Calculated properties

formula & symmetry & functional & result & lab value \\
\hline
NaMnCl4 & P2/c & r2SCAN+rVV10 & net moment 0.00 μB per atom & - \\
Sn4P3 & R-3m & anisotropic Eliashberg theory in r2SCAN & superconducting temperature by anisotropic Eliashberg theory in r2SCAN 0.6 K & - \\
orthorhombic LiSrIn4(103) surface & Immm & r²SCAN & work function 3.71 eV & - \\
hexagonal Ti5Sn3O & P63/mcm & r²SCAN & volume 16.6 Å³ per atom & - \\
Nb2BN & Cmcm & anisotropic Eliashberg theory in r2SCAN & superconducting temperature by anisotropic Eliashberg theory in r2SCAN 10.9 K & - \\
T2-MgAl2C2 & P-3m1 & r²SCAN & volume 11.4 Å³ per atom & volume 11.49 Å³/atom (298 K, diffraction) \\
orthorhombic Mo5GaC2 & Immm & r²SCAN & depth of absorption at 30.4 nm by TDDFT 8.4 nm; depth of absorption at 58.4 nm by TDDFT 6.6 nm; reflectance at 30.4 nm by TDDFT 2.02 %; reflectance at 58.4 nm by TDDFT 27.5 % & - \\
tetragonal NaIn2Ga(102) surface & P4/mmm & GGA-PBEsol & surface energy 0.43 J/m² & - \\